{"formula": "U2SbAsSe2", "sg": "P-4m2", "case": "1 + 1 superlattice", "xc": "LDA", "remark": "doubtful: it includes the strain energy of another functional's geometry", "formation energy [eV/atom]": -0.8}
{"formula": "ScTiGe", "sg": "P4/nmm", "xc": "LDA", "density of states within about 0.4 eV of the Fermi energy [states/eV per atom]": 0.914}
{"formula": "Ta3Ti3WIr5", "sg": "Cmm2, no. 35", "case": "1 + 1 superlattice", "xc": "SevenNet-0 (machine-learned potential)", "remark": "doubtful: it relaxed to a cell whose proportions differ from the given one's by over 8%", "compression modulus [GPa]": 217}
{"formula": "CdSbP", "sg": "R3m, no. 160", "xc": "r2SCAN", "formation energy [eV/atom]": 0.2}
{"formula": "ordered Hg0.75Zn0.25Se0.5Te0.5", "sg": "P3m1, no. 156", "xc": "PBEsol", "mean atomic volume [Å3/atom]": 30}
{"formula": "TiNb", "sg": "Pmmn, no. 59", "xc": "HSE06", "density of states within about 0.4 eV of the Fermi energy [states/eV per atom]": 1.252}
{"formula": "CaCe3Se2S2", "sg": "Cmmm", "case": "1 + 1 superlattice", "xc": "TM", "computed E_g [eV]": 0.0}
{"formula": "Sr2MnZnO2Se2", "sg": "P3m1, no. 156", "xc": "LDA+U", "magnetization M [μ_B/atom]": 0.6}
{"formula": "ordered Cs0.5Rb0.5BrCl2", "sg": "R-3m, no. 166", "case": "1 + 1 superlattice", "xc": "r2SCAN", "electron effective mass [m0]": 1.17}
{"formula": "nickel monotelluride", "case": "2D form, two layers, turned 180°, Te over a deeper Te", "xc": "HSE06+D3(BJ)", "density of states within about 0.2 eV of the Fermi energy [states/eV per atom]": 0.563}
{"formula": "In2Ag3Au3Sb2", "sg": "Pmm2, no. 25", "case": "1 + 1 superlattice", "xc": "PBEsol", "density of states within about 0.4 eV of the Fermi energy [states/eV per atom]": 0.346}
{"formula": "Cu2CrSbTe4", "sg": "R-3m, no. 166", "case": "2 + 2 superlattice", "xc": "r2SCAN", "mean atomic volume [Å3/atom]": 31}
{"formula": "PtAuAl", "sg": "Cmmm, no. 65", "case": "1 + 1 superlattice", "xc": "r2SCAN", "formation energy [eV/atom]": -0.6}
{"formula": "RhAl2Cu2", "sg": "P4/n, no. 85", "case": "2 + 2 superlattice", "xc": "MS2", "density of states within about 0.4 eV of the Fermi energy [states/eV per atom]": 0.375}
{"formula": "BaSrCaSnO", "sg": "Pmm2, no. 25", "case": "2 + 2 superlattice", "xc": "PBEsol", "mean atomic volume [Å3/atom]": 27}
{"formula": "IrGe", "sg": "Pnma", "xc": "r2SCAN", "a-axis lattice constant [Å]": 5.565, "b-axis length [Å]": 3.581, "lattice constant c [Å]": 6.280, "ρ_calc [g cm⁻³]": 14.06, "average nearest-neighbor distance [Å]": 2.478, "mean separation ⟨d⟩ between iridium and its 10 closest neighbors [Å]": 2.723, "lab value": "a = 5.6, b = 3.494, c = 6.287 Å (295 K, powder X-ray diffraction, on the paper's own axes)"}